First-principles data

PBEsol run on AuCs4RbP2 (space group R-3m) finished: volume = 35.7 Å³/atom
MACE-MPA-0 (machine-learned potential) run on MgLiCsO2 (space group C2/m) finished: volume = 16.1 Å³/atom
PBEsol run on SrS4 (strontium tetrasulfide) (space group P2/m) finished: volume = 23.4 Å³/atom
LAK run on AlB2N3 (space group I-4m2) finished: volume = 7.4 Å³/atom
PBEsol run on CdAg4N2 (space group R-3m) finished: volume = 16.3 Å³/atom
PBEsol run on CdBa2B2O6 (space group C2/m), +1% uniaxial strain along [010] finished: volume = 13.4 Å³/atom
rVV10 run on Pt2SnS2Se4 (space group C2) finished: volume = 23.4 Å³/atom
LDA run on Pd2CaGeSi (space group I4mm) finished: volume = 17.3 Å³/atom
MACE-MPA-0 (machine-learned potential) run on Zr2HfSc9 (space group Immm) finished: volume = 23.6 Å³/atom
optB86b-vdW run on W2TiTa3C3 (space group P3m1) finished: volume = 13.2 Å³/atom
PBEsol run on TiAgNaRb2Se4 (space group C222) finished: volume = 30.4 Å³/atom
r2SCAN+D3(BJ) run on Mg2Ca2AsSe2Cl (space group Imm2) finished: volume = 23.1 Å³/atom
r2SCAN run on otavite (cadmium carbonate) (space group R-3c), at 4.5 GPa finished: volume = 11.1 Å³/atom; vs measured: CdCO3 (R-3c) at ambient pressure: volume = 11.39 Å³/atom (diffraction)
MS-PBEl run on ordered InAs0.75Sb0.25 (space group Pmm2) finished: volume = 30.6 Å³/atom
PBEsol run on ordered Hg0.6Zn0.4Te (space group Imm2) finished: volume = 31.7 Å³/atom
r2SCAN run on Pd3TeSe5 (space group R3) finished: volume = 21.2 Å³/atom
PET-OMat-S (machine-learned potential) run on ZnGePAs (space group R3m), at 4 GPa finished: volume = 20.9 Å³/atom
rev-vdW-DF2 run on BaSrCd4N4 (space group C2/m) finished: volume = 17.8 Å³/atom
PBEsol run on GaCo2Hf (space group Fm-3m) finished: volume = 13.2 Å³/atom
EAM (force field) run on Al5Cu (space group P2/m) finished: volume = 15.9 Å³/atom
HSE06 run on AuAg4Ca (space group R3m) finished: volume = 20.4 Å³/atom
PBEsol run on In2MgCa (space group Fm-3m) finished: volume = 24.5 Å³/atom
LDA run on ordered AgAlS0.5Te1.5 (space group C2), at 1.5 GPa finished: volume = 26.0 Å³/atom
HSE03 run on Co4Rh (space group I4/m) finished: volume = 12.1 Å³/atom